With HSE06+D3, we obtain for rhombohedral carbon dioxide (space group R-3c, No. 167) (pressurized to 4 GPa) a volume of 11.8 Å³/atom. In experiments on CO2 (Pa-3) at ambient pressure, the volume is 14.82 Å³/atom (150 K, diffraction).
Calculations on Al6VCrMn8 (space group I4/mmm) with PET-OMat-S (machine-learned potential) yield a bulk modulus of 138 GPa.
With N12-SX, we obtain for orthorhombic copper germanium selenide (space group Cmc21, No. 36) ((010) biaxial strain, ε = -0.5%) a calculated band gap of 0.91 eV. As measured, unstrained Cu2GeSe3 (Imm2) has a band gap of 0.78 eV.
With rev-vdW-DF2, we obtain for trigonal S3Se5Ti3V (space group P3m1, No. 156) (-1.5% [1-100] uniaxial strain) a density of states within about 0.4 eV of the Fermi level of 0.491 states/eV per atom, a spin polarisation near the Fermi level of -10.40 %, a largest spin moment on one atom of 0.720 μB, an energy relative to the unstrained cell of 1.677 meV/atom and a uniaxial stress, positive in tension of -1.715 GPa.
Calculations on cubic scandium bismuthide (space group Pm-3m, No. 221) with RPA@r2SCAN yield a formation energy of -0.48 eV/atom.
With GGA-PBEsol, we obtain for triclinic AsHLi2S4 (space group P1, No. 1) (with the lattice vectors of Li2HPS4) a calculated smallest direct gap of 2.038 eV.
With HSE, we obtain for monoclinic HfO5PbSi (space group C2/c, No. 15) a calculated band gap of 4.69 eV.
Calculations on tetragonal intermetallic Ti2Cu3 (space group P4/nmm, No. 129) (shear strain of +1.12% between the [100] and [001] directions) with HSE yield a density of states within about 0.2 eV of the Fermi level of 0.291 states/eV per atom, a spin polarisation near the Fermi level of -1.25 %, a largest spin moment on one atom of 0.473 μB, an energy relative to the unstrained cell of 0.473 meV/atom and a shear stress of 0.944 GPa.
With GGA-PBEsol, we obtain for BaPt2Si (space group P63/mmc) a lowest optical phonon at the zone centre (negative if imaginary) of 29.48 cm⁻¹.
Calculations on BaTi4O9 (space group Pmmn) with GGA-PBEsol yield a calculated smallest direct gap of 3.036 eV.
With LDA, we obtain for monoclinic ordered ZnS0.5Se0.25Te0.25 (space group Pm, No. 6) ((001) biaxial strain, ε = -0.8%) a calculated band gap of 0.65 eV.
With r²SCAN, we obtain for ScGaAl2N4 (space group Cmmm) (at 6 GPa) a volume of 9.2 Å³/atom.